DFT results

- anatase TiO2 (I41/amd): G0W0@r²SCAN computed G₀W₀ quasiparticle band gap 3.73 eV; vs expt.: band gap = 3.25 eV (anatase)
- Cu1 Se3 Tl1 Zr1 (#63): r²SCAN formation enthalpy -1.03 eV atom⁻¹
- La2 Mg1 Ni2 (#127): r²SCAN crystal density 6.15 g/cc, cohesion energy 4.01 eV atom⁻¹, DOS at the Fermi level 0.714 per eV per atom
- Ga1 Nd1 O4 Sr1 (#107): r²SCAN (remark: 4f moments left out) magnetic moment per atom 0.00 Bohr magnetons per atom
- Na1 Nb1 O7 Se2 (#36): a hybrid's calculation of manganese's light (HSE06 ΔSCF on r²SCAN+U's structure, scaled to measurement) ²E → ⁴A₂ transition energy of Mn⁴⁺ 1.79 eV
- Na3AlBr6 (R-3): r²SCAN+rVV10 magnetic moment per atom 0.00 Bohr magnetons per atom
- Pd1 Sr1(110) surface (#221): PBE specific surface energy 0.56 J/m²
- LiTh4Sb2Te3 (R-3m): r²SCAN+rVV10 formation enthalpy -1.19 eV atom⁻¹
- Ac1 Al1 N2(010) surface (#64): r²SCAN+rVV10 specific surface energy 1.34 J/m²
- AlN: AlN with 2 C and 1 H added, structure bfbf6c: PBEsol energy relative to the starting structure 0.50 eV
- lithium zirconium nitride (#164): r²SCAN crystal density 4.37 g/cc, signed distance to the hull of all other phases (positive above) -114 meV/atom, cohesion energy 5.00 eV atom⁻¹
- I1 In1 O6 Zn1(101̄0) surface (#150): HSE06, with the vacuum from r²SCAN+rVV10 HSE06 ionization potential 9.41 eV, depth of the HSE06 conduction band edge below the vacuum level at the most stable surface 6.13 eV
- PbCuI3 (P3m1): r²SCAN+rVV10 formation enthalpy -0.47 eV atom⁻¹
- F1 I1 Te1 Th1 (#11): r²SCAN+D4 V/N 27.7 Å³/atom
- ZrP2S7 (Fddd): r²SCAN+rVV10 crystal density 2.62 g/cc, signed distance to the hull of all other phases (positive above) -16 meV/atom, cohesion energy 4.20 eV atom⁻¹
- As2 Ca1 F13 H1 (#14): r²SCAN V/N 13.6 Å³/atom; vs expt.: volume = 13.47 Å³/atom (diffraction)